Y2ScIn3Se6 (space group C2/m) | LDA (remark: doubtful) | effective mass of electrons 0.77 m₀
Sc5Ir3 (space group P-1), neutral Ir interstitial, 32-atom cell | r²SCAN | N(E) within ~0.4 eV of E<sub>F</sub> 0.588 states/eV per atom
YTlSeTe (space group P-6m2, No. 187) | PET-OMAD-S (machine-learned potential) | G<sub>H</sub> 20.18 GPa | Hill-averaged Young's modulus 51.42 GPa | second-order elastic constant C<sub>11</sub> 60.51 GPa | second-order elastic constant C<sub>12</sub> 23.71 GPa | second-order elastic constant C<sub>13</sub> 26.86 GPa | second-order elastic constant C<sub>33</sub> 66.31 GPa
TiPt<sub>3</sub>S<sub>3</sub>Te<sub>3</sub>Se<sub>2</sub> (space group Cm, No. 8) | r2SCAN+D3(BJ) | ρ<sub>calc</sub> 7.903 g cm⁻³ | average nearest-neighbour interatomic distance 2.481 Å | unit cell dimension a 23.32 Å | lattice parameter b 3.705 Å | length of lattice vector c 6.274 Å | cell angle beta (conventional cell) 100.2 degrees
HfSn3S7Te (space group P3m1), In substituting for Hf, 1 in 4 | r2SCAN+D3(BJ) | N(E) within ~0.4 eV of E<sub>F</sub> 0.204 states/eV per atom
SnGe<sub>2</sub> (space group I4<sub>1</sub>/amd, No. 141), (001) surface, film thickness: 18.0 Å, termination: H | HSE06 | computed band-gap energy 0.50 eV
Nb<sub>5</sub>Mo<sub>4</sub> (space group I4/mmm, No. 139), (110) surface, 13.6 Å thick | HSE06 | E<sub>vac</sub> − E<sub>F</sub> 4.60 eV
HfIrCoAl (space group I-4m2, No. 119) | PBEsol | V/N 14.5 Å³/atom
Sr<sub>2</sub>Au<sub>3</sub>Ga<sub>6</sub> (space group P-62m, No. 189), (10-10) surface, 6.8 Å thick | HSE06 (remark: doubtful: it includes the strain energy of another functional's geometry) | E<sub>surf</sub> 0.86 J/m2
TiRhCu (space group I4mm), neutral Cu-on-Ti antisite, 27-atom cell | PBEsol | N(E) within ~0.4 eV of E<sub>F</sub> 0.584 states/eV per atom
Ba<sub>4</sub>PdCuZn<sub>2</sub> (space group P-6m2, No. 187), (11-20) surface, 8.9 Å thick | PBEsol | E<sub>surf</sub> 0.55 J/m2
PdAu<sub>2</sub> (space group R-3m, No. 166), (11-20) surface, 5.7 Å thick | r²SCAN | E<sub>vac</sub> − E<sub>F</sub> 5.05 eV
GST124 (GeSb<sub>2</sub>Te<sub>4</sub>) (space group R3m, No. 160), zinc at the germanium position, on 1 of 4 sublattice sites | rVV10 | substitution energy E<sub>sub</sub> -0.30 eV
Cs<sub>3</sub>YF<sub>6</sub> (space group P-1, No. 2), neutral vacant fluorine site (site 3 of 3), 30-atom simulation cell | PBEsol | net spin magnetization integrated over the cell 1 μ_B
MgCd<sub>2</sub>SSe<sub>2</sub> (space group Immm, No. 71) | HSEsol | computed lowest direct bandgap 1.193 eV
Ti2CuSn (space group P4/mmm), neutral Sn-on-Ti antisite, 32-atom cell, from the pure elements | r²SCAN | E<sub>form</sub> 0.95 eV
VW<sub>2</sub>Ge<sub>3</sub>Si<sub>3</sub> (space group I4mm, No. 107), (110) surface, 9.1 Å thick | r²SCAN | E<sub>surf</sub> 2.07 J/m2
Sc7Co2S2 (space group Imm2) | r²SCAN | N(E) within ~0.4 eV of E<sub>F</sub> 0.733 states/eV per atom
ε-indium monoselenide, iridium at the indium position (site 2 of 2), on 1 of 16 sublattice sites | r2SCAN+D3(BJ) | unit cell dimension a 4.022 Å | length of lattice vector c 16.60 Å | avg. dopant–NN distance (4 neighbors) 2.434 Å | ΔV<sub>atom</sub>/V<sub>atom</sub> -1.691 %
Pd<sub>6</sub>AgSb (space group P4/mmm, No. 123), cadmium at the silver position, on 1 of 4 sublattice sites | r²SCAN | unit cell dimension a 5.610 Å | length of lattice vector c 4.033 Å | avg. dopant–NN distance (12 neighbors) 2.828 Å | ΔV<sub>atom</sub>/V<sub>atom</sub> 0.341 %
Mg<sub>2</sub>Sc<sub>3</sub>Hf (space group P4/mmm, No. 123), neutral scandium self-interstitial, 24-atom simulation cell, with respect to the elemental phases | r2SCAN-L (remark: doubtful: it includes the strain energy of another functional's geometry) | E<sub>form</sub> 2.99 eV
La<sub>2</sub>IrPt<sub>3</sub>Ga<sub>4</sub> (space group C222, No. 21) | HSE06 | N(E) within ~0.4 eV of E<sub>F</sub> 0.460 states/eV per atom
ZIS (ZnIn<sub>2</sub>S<sub>4</sub>) (space group P6<sub>3</sub>mc, No. 186) | HSEsol | computed band-gap energy 1.09 eV; vs measured: band gap 2.4 eV (hexagonal, powder, UV-vis diffuse reflectance)
Ba<sub>2</sub>CrO<sub>3</sub>F (space group P4/nmm, No. 129) | HSE06 | V/N 15.5 Å³/atom
BaCoO2 (space group P3121), (10-10) surface, 6.6 Å film | MACE-MPA-0 (machine-learned potential) | E<sub>surf</sub> 0.79 J/m2
OsAl<sub>2</sub> (space group I4/mmm, No. 139), (001) surface, 12.4 Å thick | PBEsol | E<sub>vac</sub> − E<sub>F</sub> 3.18 eV
Pb3SnS4 (space group R-3m), (10-10) surface, 4.8 Å film | LDA | computed band-gap energy 0.62 eV
GaAl7P8 (space group P-42m), neutral P vacancy (next to 3 Al and 1 Ga), 64-atom cell | HSE06 | mean outward relaxation of the nearest neighbours around the defect -0.181 Å | greatest distance moved by any host atom 0.240 Å
Ge<sub>7</sub>S<sub>3</sub>Se<sub>4</sub> (space group Cm, No. 8), neutral vacant germanium site (site 5 of 7), 42-atom simulation cell, with respect to the elemental phases | HSE06 (remark: doubtful: it includes the strain energy of another functional's geometry) | E<sub>form</sub> -0.19 eV
LaCeInGe<sub>2</sub> (space group Cmmm, No. 65) | PBEsol+SOC | N(E) within ~0.4 eV of E<sub>F</sub> 1.817 states/eV per atom | maximum site-projected spin moment 0.561 μ_B | magnitude of the largest atomic orbital magnetic moment 0.712 μ_B | E<sub>mix</sub> (ref. La<sub>2</sub>InGe<sub>2</sub> and Ce<sub>2</sub>InGe<sub>2</sub>, both P4/mbm) 6.220 meV per atom
Sr<sub>4</sub>Ca<sub>2</sub>SnGeTe<sub>8</sub> (space group C2/m, No. 12) | HSE06 | E<sub>mix</sub> (ref. Sr<sub>2</sub>CaSnTe<sub>4</sub> and Sr<sub>2</sub>CaGeTe<sub>4</sub>, both P2/m) 2.153 meV per atom
YSc3Rh4Te4 (space group P-43m) | r²SCAN | directionally averaged hole effective mass (harmonic mean) 0.194 m₀ | E<sub>mix</sub> (ref. ScRhTe and YRhTe, both F-43m) 8.423 meV per atom